| crystal | space group | system | expt. | method | remark | result |
|---|---|---|---|---|---|---|
| AuAg$_4$ | I4/m | - | - | HSE06 | without LO-TO splitting | highest phonon wavenumber at q = 0 (without LO–TO splitting) 143 cm^-1 |
| DyCu3B2 | P6/mmm | - | - | PBEsol | - | ρ 8.906 g/cm³; average nearest-neighbor distance 2.277 angstrom; cell length a 5.060 angstrom; c-axis lattice parameter 3.151 angstrom; average distance from the Cu site to its 4 nearest neighbors 2.148 angstrom |
| C$_{12}$H$_{16}$Cl$_4$N$_2$O$_6$Pt | P$\bar{1}$ | at 4 GPa | - | HISS | doubtful | directional harmonic mean hole mass ⟨1/m$_h$*⟩⁻¹ 2.226 mₑ |
| Mn$_2$CoGe | F$\bar{4}$3m | at 16 GPa | Mn2CoGe (F-43m) at ambient pressure: saturation moment per atom 0.7475 μB (polycrystal, 5 K, SQUID) | LDA | - | magnetic moment per atom 0.74 Bohr magnetons per atom |
| MgAg$_2$SnS$_4$ | P$\bar{4}$2m | - | - | PBEsol | - | directional harmonic mean hole mass ⟨1/m$_h$*⟩⁻¹ 0.283 mₑ |
| Lu$_2$Pt$_5$Si$_2$ | P4/mmm | - | - | PBEsol+SOC | - | N(E) within ~0.2 eV of E$_F$ 0.340 states/eV per atom |
| Co$_2$V$_2$Se$_3$S$_3$ | Pm | - | - | MACE-MPA-0 (machine-learned potential) | - | volume per atom 16.9 Å^3/atom |
| Au$_4$CuAg$_4$ | I$\bar{4}$2m | on the lattice of Au4CuIn4 | - | HSE06 | - | N(E) within ~0.2 eV of E$_F$ 0.233 states/eV per atom |